First-principles data

CuLaOSb (No. 129)
functional: DFT (r2SCAN)
net magnetization: 0.00 Bohr magnetons per atom

NaO6Se2Y (No. 33)
functional: hybrid DFT (HSE06)
calculated band gap: 5.69 eV

CuZn2AlS4 (I-4)
functional: r2SCAN+rVV10
G-modulus: 36 GPa
Young's modulus (Y): 96 GPa

AgGaTe2(110) slab (No. 122)
functional: r2SCAN+rVV10
IP: 5.39 eV

As2BKO8Sr (No. 9)
functional: DFT (r2SCAN)
cell volume per atom: 15.0 Å³ per atom

BiMnO5V (No. 2)
functional: r2SCAN+U
net magnetization: 0.00 Bohr magnetons per atom

Fe13Ge2(1-21) slab (No. 2)
functional: DFT (r2SCAN)
surface energy: 2.15 J/m²

Cu2BS3 (Cmc21), (110) surface
functional: DFT (r2SCAN)
work function φ: 5.93 eV

wurtzstannite CdCu2GeS4
functional: AMSET without the carriers' screening of phonons (r2SCAN's bands fitted to HSE06's, with spin-orbit coupling)
Fröhlich scattering fraction for holes in the impurity-free crystal at room temperature: 94 %
AMSET p-type PF_best/PF_worst at room temperature and the optimal doping for the best axis: 1.8
peak thermoelectric power factor (PF) for holes along the most favorable axis calculated with AMSET at room temperature: 11.7 μW/(cm K²)
p-type conductivity at p = 10¹⁹ cm⁻³ and 300 K (AMSET): 33 S/cm
AMSET-calculated mobility at room temperature for a hole concentration of 10¹⁹ cm⁻³: 21 cm2/V·s

Ruddlesden-Popper CoO4Sr2
functional: DFT (r2SCAN)
density: 5.54 g/cm^3
decomposition energy ΔEd (compound minus competing phases): 18 meV per atom
cohesion energy: 5.11 eV/atom
electronic DOS g(EF): 0.29 per eV per atom

Ge3TeSe2 (P-3m1)
functional: r2SCAN+rVV10
density: 5.51 g/cm^3
decomposition energy ΔEd (compound minus competing phases): 20 meV per atom
cohesion energy: 3.50 eV/atom
electronic DOS g(EF): 0.08 per eV per atom

Ba3Zn2Ga4 (P-6m2)
functional: r2SCAN+rVV10
net magnetization: 0.02 Bohr magnetons per atom

orthorhombic MgN2Si(010) slab (No. 33)
functional: r2SCAN+rVV10
surface energy: 2.35 J/m²

K2Se4W(102) slab (No. 62)
functional: r2SCAN+rVV10
surface energy: 0.25 J/m²

In6O12Re (No. 148)
functional: DFT (r2SCAN)
ΔEf: -1.79 eV/atom

Se5Th2 (No. 60)
functional: r2SCAN's bands fitted to HSE06's (with spin-orbit coupling)
energy gap Eg of the band structure used, at the HSE06+SOC level: 1.30 eV

Sn3Se4 (R-3m), temperature: 300
functional: HSE06+D3
remark: without scattering by electrons; metallic, and in good metals electrons carry most of the heat; the lattice part leaves out scattering by electrons, so may be too high
κL along the highest-κL direction (BTE, HSE06, 300 K): 2.68 W/(m·K)
mean phonon thermal conductivity κph at room temperature for isotopically pure material (Boltzmann transport, HSE06): 2.00 W/(m·K)
lattice contribution to the a-axis thermal conductivity at room temperature (HSE06 + BTE): 2.68 W/(m·K)
lattice thermal conductivity along the b axis at room temperature from the Boltzmann transport equation with HSE06: 2.68 W/(m·K)
phonon thermal conductivity along c at room temperature from Boltzmann transport calculations with the HSE06 hybrid functional: 0.56 W/(m·K)

AsNb (No. 109)
functional: DFT (r2SCAN)
bulk modulus K: 172 GPa
measured: bulk modulus 179.6 GPa (tetragonal, powder, 300 K, high-pressure XRD)

2H-AgGaO2
functional: DFT (r2SCAN)
net magnetization: 0.00 Bohr magnetons per atom

In2Mg4N (No. 141)
functional: DFT (r2SCAN)
rms electron velocity at the Fermi level: 8.52 10⁵ m/s
plasma frequency along the a axis: 4.45 eV
plasma frequency for light polarized along b: 4.45 eV
plasma frequency along the c axis: 1.67 eV

Br3RbZn (No. 36)
functional: r2SCAN+rVV10
bulk modulus K: 13 GPa

C2InNaO6 (No. 148)
functional: DFT (r2SCAN)
cell volume per atom: 11.2 Å³ per atom

Cu2S2Se2SiZn (No. 5)
functional: Boltzmann equation in r2SCAN
fraction of the phonon thermal conductivity carried by interband tunneling at room temperature (r2SCAN BTE): 1.71 %
maximum-to-minimum directional phonon thermal conductivity ratio at room temperature from the r²SCAN functional: 1.05
κ_lat along the lowest-conductivity axis (T = 300 K, r²SCAN): 5.56 W/(m·K)
mode-averaged phonon linewidth normalized by frequency at room temperature with the r2SCAN meta-GGA: 2.4 %
average lattice thermal conductivity at room temperature from the Boltzmann transport equation with r2SCAN: 5.69 W/(m·K)

Mg2ZnO3 (Immm)
functional: G0W0 from r2SCAN (with r2SCAN's spin-orbit coupling added)
smallest direct bandgap in single-shot GW (G₀W₀) with spin–orbit effects: 6.36 eV